First-principles data

When HfSn3C4 in P-43m is calculated with PBE, the direction-averaged hole mass mh (harmonic mean) is 0.758 m0, the Voigt–Reuss–Hill shear modulus is 65.78 GPa, the isotropic Young's modulus in the Voigt–Reuss–Hill (VRH) scheme is 168.7 GPa, the frequency of the highest optical mode at Γ in the computed cell is 696.4 1/cm and the E_mix (ref. HfC and SnC, both F-43m) is 55.66 meV atom⁻¹.
We ran optB86b-vdW on a neutral Si vacancy (site 3 of 3) in GeSi3C3Sn in P3m1 (32-atom cell, from the pure elements) (remark: doubtful: it includes the strain energy of another functional's geometry) and found that its energy of formation is 3.8 eV.
When alpha-LiFeO2-type LiInO2 is calculated with MACE-MPA-0 (machine-learned potential), the atomic volume is 11 Å³/atom.
When the Fe_V defect in L12 VPt3 (1-in-8 replacement) is calculated with PBE, the ΔE_sub is 0.8 eV.
When a (101) slab of CuO in P42/mmc (7.7 Å thick film) is calculated with PBE, the E_vac − EF is 5.4 eV. As measured, CuO (C2/c) has a work function of 5.34 eV (photoelectric threshold of semiconductor, surface possibly not fully clean).
We ran r2SCAN+rVV10 on a 2D sheet of graphite (C) in P63/mmc (layer count 3) and found that its E_vac − EF is 4.3 eV. In experiments on C (graphene, P63/mmc), the work function is 4.5 eV (monolayer, UPS).
When Ga substituting for Si (site 1 of 4) in Si6C5Ge in Pmm2 (1 in 24) is calculated with PBEsol, the DOS within ~0.4 eV of EF is 0.063 states/eV per atom.
When Zn substituting for Rh in RhAl3 in P4/mmm (1 in 8) is calculated with r2SCAN, the DOS within ~0.4 eV of EF is 0.372 states/eV per atom.
We ran r2SCAN+D3(BJ) on the P_O defect (next to 1 Ga and 3 In) in GaZnInO4 in R3m (1-in-16 replacement) and found that its ΔE_sub is 7.0 eV.
When the (11-20) surface of HgZnTe2 in R3m (4.4 Å film) is calculated with HSEsol, the CBM depth below vacuum is 3.4 eV.
We ran PBEsol on the neutral V_Si defect (next to 3 Co and 6 Ti) in TiCoSi in P31m (supercell of 27 atoms) and found that its DOS within ~0.4 eV of EF is 0.667 states/eV per atom.
When Na2PS3 in C2/m is calculated with LDA, the computed energy band gap is 2.6 eV.
When the neutral V_Zr defect in ZrTa2Si6 in C222 (36-atom cell, μi = μi(pure element)) is calculated with PET-OMat-S (machine-learned potential), the energy of formation is 3.8 eV.
We ran PBEsol on a (100) slab of CaZrAl2Pb2 in I4mm (6.4 Å thick film) and found that its E_vac − EF is 3.4 eV.
We ran MACE-MPA-0 (machine-learned potential) on diamond cubic Si in Fd-3m and found that its Voigt–Reuss–Hill shear modulus is 49.14 GPa, its isotropic Young's modulus in the Voigt–Reuss–Hill (VRH) scheme is 123.9 GPa, its c11 is 127.3 GPa, its c12 is 65.87 GPa, its c44 is 67.31 GPa and its Voigt-Reuss-Hill Poisson ratio ν_VRH is 0.261. Experimentally, it has a shear modulus of 65 GPa (single crystal, approximate), a Young's modulus of 170 GPa, a C11 of 165.77 GPa (diamond, 298 K, p-type, 410 ohm cm, ultrasound), a C12 of 63.9 GPa (diamond, single crystal, pure), a C44 of 79.2 GPa (cubic, single crystal, 298 K) and a Poisson's ratio of 0.22 (polycrystal, polysilicon).
When Pb substituting for Al (site 2 of 5) in WMoAl10 in P312 (1 in 30) is calculated with PBE, the DOS within ~0.4 eV of EF is 0.212 states/eV per atom.